First-principles data

| Compound | Space group | Case | Method | Result | measured |
|---|---|---|---|---|---|
| InBN2 | No. 156 | - | GW (G0W0 from PBE) | calculated band gap 1.65 eV | - |
| Au3Se2 | P-421m | - | r²SCAN | volume 22.5 Å³ per atom | - |
| W2Nb2S7Se | No. 6 | - | r2SCAN+D3(BJ) | density of states within about 0.4 eV of the Fermi level 0.406 states/eV per atom | - |
| perovskite strontium ferrate(IV) | - | - | r²SCAN | volume 11.3 Å³ per atom | - |
| vanadia | No. 59 | +1% uniaxial strain along [100] | LDA | calculated band gap 1.24 eV | unstrained V2O5 (Pmmn): optical gap = 2.31 eV (powder, diffuse reflectance) |
| Hf2Sn2S7Se | Cm | +2% biaxial strain in the (001) plane | PBEsol | longest distance from Se to its first shell of neighbours 2.720 Å; strain normal to the (001) plane -0.867 % | - |
| Fe2CoAu | P4/mmm | -4.5% biaxial strain in the (110) plane | PBEsol | magnetic moment 1.76 μB per atom | - |
| GaS | - | sheet, +0.8% uniaxial strain along a shortest lattice vector | HSE06@PBE | electron affinity 3.30 eV | - |
| lonsdaleite (carbon) | - | at 4 GPa | PBEsol | electron effective mass 0.37 electron masses | C (diamond, Fd-3m) at ambient pressure: electron mass = 0.386 m_e (single crystal, conductivity, time-resolved cyclotron resonance) |
| CoNiCu | P3m1 | -3% uniaxial strain along [1-100] | EAM (force field) | volume 11.1 Å³ per atom | - |
| RuAl2 | P4/mmm | - | PBEsol | density of states within about 0.2 eV of the Fermi level 0.357 states/eV per atom; mean Fermi velocity 8.389 10⁵ m/s; shear modulus (Hill average) 76.65 GPa; Young's modulus (Hill average) 194.8 GPa; elastic constant C11 258.9 GPa; elastic constant C12 42.32 GPa | - |
| anatase-type zirconium oxide | - | +1% uniaxial strain along [001] | PBEsol | volume 14.3 Å³ per atom | unstrained ZrO2 (P21/c): volume = 11.72 Å³/atom (diffraction) |